CeMgPt (P-62m): calculated and measured properties

Volume. Calculations give 22.63 Å³/atom with r²SCAN, 22.4 Å³/atom with GGA-PBE and 22.39 Å³/atom with r2SCAN+rVV10. Experiment gives 22.70 Å³/atom (diffraction).